Computed values

When tetragonal Ni8W (space group I4/mmm) (-1.2% uniaxial strain along [100]) is calculated with HSE06, the computed E_gap is 0.00 eV. When tetragonal Pb2CoV5 (space group P-4m2) is calculated with r2SCAN-L, the computed E_gap is 0.00 eV. As measured, unstrained Cu2SiS3 (Cc) has a band gap of 2.56 eV (powder). When monoclinic Cu2SiS3 (+3% biaxial strain in the (001) plane) is calculated with HSE12, the computed E_gap is 2.86 eV. When CrVO4 (Cmcm) is measured, the optical gap is 2.62 eV (from a Tauc plot for direct transitions, at room temperature, by optical absorption, on a pressed polycrystalline pellet). When CrVO4 (space group C2/m) is calculated with GW (G0W0@r2SCAN), the computed E_gap is 1.74 eV. When rhombohedral Mn4MgS3Se2 (space group R3m) is calculated with HSE12 (remark: not the ground state), the computed E_gap is 2.09 eV. We ran HSE06 on orthorhombic AlGa4As3Sb2 (space group Imm2) (+1.5% biaxial strain in the (100) plane) and found that its computed E_gap is 0.75 eV. We ran DD-RSH-CAM on BaSiSe3 (space group C2/m) and found that its computed E_gap is 3.65 eV. We ran HSE12s on monoclinic Sn4Ag2Au (space group C2/m) (-1.5% biaxial strain in the (001) plane) and found that its computed E_gap is 0.00 eV.